## trigonal AlIn2P2As (P3m1)
DFT (PBEsol) results
elastic-constant Debye temperature TD: 315.2 K

## trigonal ReTiS2Se2 (P3m1), on the lattice of SnReS2Se2
DFT (PBEsol) results
density of states within about 0.2 eV of the Fermi energy: 0.688 states/eV per atom
spin polarization ratio near the Fermi energy: 19.06 %
largest local magnetic moment (spin contribution): 0.178 Bohr magnetons

## CuCo (R-3m)
DFT-LDA results
remark: doubtful: it includes the strain energy of another functional's geometry
E_form: 0.16 eV per atom

## TaMo3S8 (P-6m2), +3% biaxial strain in the (0001) plane
vdW-DF-cx results
mean atomic volume: 18.8 A^3/atom

## trigonal Pd4HfTe5Se5 (P3m1)
r2SCAN+rVV10 results
density of states within about 0.4 eV of the Fermi energy: 0.389 states/eV per atom

## HfZr3O8 (I-42m), -0.8% biaxial strain in the (110) plane
PET-OMAD-S (machine-learned potential) results
mean atomic volume: 10.9 A^3/atom

## MgCu2O3 (Imm2)
DFT (PBE) results
magnetization M: 0.29 μ_B/atom

## cubic Tl3PBr6 (Fm-3m), on the lattice of Cs3PBr6
DFT (PBE) results
theoretical lowest direct band-gap energy E_dir: 1.436 eV

## orthorhombic Ti2ZrBa3O9 (Amm2), -1% uniaxial strain along [100]
DFT (PBE) results
remark: doubtful
hole conductivity effective mass (directional harmonic mean): 1.391 m_e

## tetragonal IrCoRu (I4mm)
r2SCAN meta-GGA results
density of states within about 0.2 eV of the Fermi energy: 1.000 states/eV per atom
⟨vF⟩: 4.444 10⁵ m/s
spin polarization ratio near the Fermi energy: -12.42 %
largest local magnetic moment (spin contribution): 1.643 Bohr magnetons

## tetragonal BiInSb2 (P-4m2)
DFT (PBEsol) results
remark: doubtful: the cell is unstable against strain in DFT
c11: 39.90 GPa
c12: 32.40 GPa
c13: 35.64 GPa
c33: 47.12 GPa
c44: -18.24 GPa

## tetragonal ordered Si0.5Ge0.25Sn0.25 (P-4m2), -2% biaxial strain in the (001) plane
DFT (PBEsol) results
mean atomic volume: 23.4 A^3/atom

## Ga5AlSe6, atomically thin sheet
DFT (PBE) results
lowest Γ-point phonon frequency excluding acoustic modes (imaginary reported as negative): 53.35 cm-1

## tetragonal ZrPbO3 (P4mm), -2% biaxial strain in the (001) plane
DFT (PBEsol) results
hole conductivity effective mass (directional harmonic mean): 0.523 m_e
average of the two in-plane principal stresses (tension taken as positive): -3.845 GPa

## chalcopyrite SnZnAs2 (I-42d)
DFT (PBEsol) results
K0: 61 GPa

## tetragonal Al4N2PAs (I-42m)
r2SCAN meta-GGA results
theoretical density: 3.309 g cm⁻³
average nearest-neighbour interatomic distance: 2.075 angstrom
unit-cell edge length a: 4.964 angstrom
length of lattice vector c: 9.852 angstrom
average distance from the Al site to its 4 nearest neighbors: 2.157 angstrom

## monoclinic AlScO3 (C2/m)
MACE-MPA-0 (machine-learned potential) results
mean atomic volume: 10.6 A^3/atom
measured: AlScO3 (Pnma): volume 9.30 Å³/atom (293 K, diffraction)

## Hf2NbO6 (P-3m1)
MACE-MPA-0 (machine-learned potential) results
E_form: -3.27 eV per atom

## rhombohedral AlYO3 (R-3c), at 2.5 GPa
HSEsol results
theoretical lowest direct band-gap energy E_dir: 6.807 eV

## anatase TiO2, +2.4% biaxial strain in the (001) plane
GW (G0W0@PBEsol) results
theoretical lowest direct band-gap energy E_dir: 3.804 eV
measured: unstrained TiO2 (anatase, I41/amd): smallest direct gap 3.5 eV

## cubic Rb2MgCaF6 (Fm-3m), -1% uniaxial strain along [001]
HSE06@PBE results
theoretical lowest direct band-gap energy E_dir: 8.950 eV

## trigonal TiSiC2 (P3m1), P3m1 order with 38% unlike pairs
DFT (PBE) results
hole conductivity effective mass (directional harmonic mean): 0.647 m_e
energy relative to the ordered P63mc structure: -31.92 meV/atom

## Mg2HfSnO6 (P4/mmm)
DFT (PBE) results
electron effective mass m*: 0.24 m_e

## monoclinic ordered In0.25Ga0.5Al0.25P (Pm), -2% uniaxial strain along [001]
DFT (PBE) results
mean atomic volume: 21.9 A^3/atom